When orthorhombic Sn3GeO8 [Immm] is calculated with GGA-PBE, the lattice constant a is 6.302 Å, the lattice constant b is 6.694 Å, the lattice constant c is 6.717 Å, the density is 6.527 g/cm³, the mean distance to the nearest neighbour is 1.989 Å and the shortest distance from O to its first shell of neighbours is 1.936 Å.

When orthorhombic hafnium germanate [Cmmm] is calculated with GGA-PBEsol, the lowest optical phonon at the zone centre (negative if imaginary) is 132.0 cm⁻¹, the mean electronic relative permittivity is 4.688 and the long-wavelength refractive index (mean over directions) is 2.165.

We ran GFN1-xTB (tight binding) on trigonal GeSi7C8 [P3m1] (uniaxially strained by -1% along [0001]) and found that its hole mass (harmonic mean over directions) is 0.890 m_e, its energy relative to the unstrained cell is 1.497 meV/atom and its uniaxial stress, positive in tension is -4.215 GPa.

We ran GGA-PBEsol on AuIn2Sb2 [P-1] (-0.75% biaxial strain in the (001) plane) and found that its density of states within about 0.2 eV of the Fermi level is 0.398 states/eV per atom, its energy relative to the unstrained cell is 1.155 meV/atom and its mean in-plane stress, positive in tension is -0.940 GPa.

We ran GGA-PBEsol on monoclinic GaAsP2Se6 [P2_1] (+2% biaxial strain parallel to (100)) and found that its lattice constant a is 6.551 Å, its lattice constant b is 7.572 Å, its lattice constant c is 9.889 Å, its density is 4.608 g/cm³, its mean distance to the nearest neighbour is 2.291 Å and its shortest distance from Se to its first shell of neighbours is 2.150 Å.

When hexagonal GdZnTl [P6_3/mmc] is calculated with MACE-MPA-0 (machine-learned potential), the elastic constant C44 is 41.12 GPa, the Poisson's ratio (Hill average) is 0.220, the longitudinal speed of sound in a polycrystal is 3.273 km/s, the transverse speed of sound in a polycrystal is 1.961 km/s and the elastic Debye temperature is 225.6 K.

When orthorhombic CuGaSeTe [I2_12_12_1] (+1% biaxial strain parallel to (001)) is calculated with PET-MAD-S 1.6 (machine-learned potential), the volume is 24.8 Å³ per atom.

We ran GFN1-xTB (tight binding) on 4H-germanium (+2.25% biaxial strain parallel to (10-10)) and found that its energy relative to the unstrained cell is 9.331 meV/atom and its mean in-plane stress, positive in tension is 2.673 GPa.

We ran GGA-PBE on elemental silicon-III (remark: doubtful) and found that its lowest optical phonon at the zone centre (negative if imaginary) is 156.1 cm⁻¹.

We ran r2SCAN+D3(BJ)+SOC on CsCl-type silver monobromide and found that its energy relative to the rocksalt structure is 167.8 meV/atom.

We ran r²SCAN on monoclinic WPdSi [Cm] and found that its volume is 14.5 Å³ per atom.

When Sr2BiVO6 [I4mm] is calculated with PBE+U, the formation energy is -2.55 eV per atom.

When AgInSn [F-43m] is calculated with GGA-PBE, the volume is 26.9 Å³ per atom.

When monoclinic In2GaAlP4 [Cm] is calculated with PET-MAD-S 1.6 (machine-learned potential), the volume is 22.9 Å³ per atom.

We ran EAM (force field) on rhombohedral FePt2Ni4 [R-3m] (-2.4% biaxial strain parallel to (0001)) and found that its volume is 11.6 Å³ per atom.

We ran MACE-MPA-0 (machine-learned potential) on rhombohedral SnGe5N8 [R-3m] (-0.8% biaxial strain parallel to (11-20)) and found that its volume is 10.7 Å³ per atom.

When GaAlN2 [Pmn21] (+1.6% biaxial strain in the (001) plane) is calculated with DFT-LDA, the hole mass (harmonic mean over directions) is 0.546 m_e.

When MgO [F-43m] is calculated with GGA-PBE, the bulk modulus is 115 GPa. When MgO (rock salt, Fm-3m) is measured, the bulk modulus is 162.8 GPa (single crystal, 300 K, Brillouin light scattering with XRD).

When orthorhombic Al3P2As [Imm2] is calculated with PET-MAD-S 1.6 (machine-learned potential), the volume is 21.3 Å³ per atom.

We ran SevenNet-0 (machine-learned potential) on TiSi3O8 [P-4m2] and found that its volume is 19.0 Å³ per atom.

We ran GGA-PBE on rhombohedral Pb4S2SeTe [R3m] and found that its lattice constant a is 4.381 Å, its lattice constant c is 42.97 Å, its density is 7.671 g/cm³, its mean distance to the nearest neighbour is 3.068 Å, its shortest distance from Pb to its first shell of neighbours is 3.022 Å and its longest distance from Pb to its first shell of neighbours is 3.246 Å.

When IrCu [R-3m] is calculated with PET-OMat-S (machine-learned potential), the lowest optical phonon at the zone centre (negative if imaginary) is 117.1 cm⁻¹.

We ran DFT-LDA on trigonal Ni4Cu3Sn7 [P3m1] (using the Ni4Cu3In7 cell parameters) and found that its density of states within about 0.4 eV of the Fermi level is 0.745 states/eV per atom, its spin polarisation near the Fermi level is -10.12 % and its largest spin moment on one atom is 0.225 μB.

When orthorhombic Ta2TiSi6 [C222] is calculated with GGA-PBE, the density of states within about 0.2 eV of the Fermi level is 0.235 states/eV per atom.

When orthorhombic HfGe3O8 [Cmmm] (-1.2% biaxial strain parallel to (001)) is calculated with GGA-PBEsol, the calculated band gap is 1.98 eV.

We ran SevenNet-0 (machine-learned potential) on tetragonal LaAlSc2O6 [P4/mmm] and found that its lowest optical phonon at the zone centre (negative if imaginary) is -280.6 cm⁻¹.

We ran GGA-PBE on CuAu-I ordered InGaAs2 [P-4m2] (+1.5% biaxial strain in the (001) plane) and found that its lowest optical phonon at the zone centre (negative if imaginary) is 61.12 cm⁻¹.

When trigonal CdZn2Te3 [P3m1] (uniaxially strained by -1% along [1-100]) is calculated with GGA-PBE, the volume is 31.5 Å³ per atom.

We ran DFT-LDA on hexagonal WMoS2Te2 [P-6m2] and found that its volume is 20.1 Å³ per atom.

When GaAlS3 [R-3c] is calculated with MACE-MPA-0 (machine-learned potential), the volume is 18.7 Å³ per atom.

When hexagonal InPS2 [P-6m2] is calculated with GGA-PBE, the volume is 21.1 Å³ per atom.

When hexagonal bismuth monotelluride [P6_3/mmc] is calculated with GFN1-xTB (tight binding), the volume is 38.7 Å³ per atom. Experimentally, BiTe (P-3m1) has a volume of 33.94 Å³/atom (diffraction).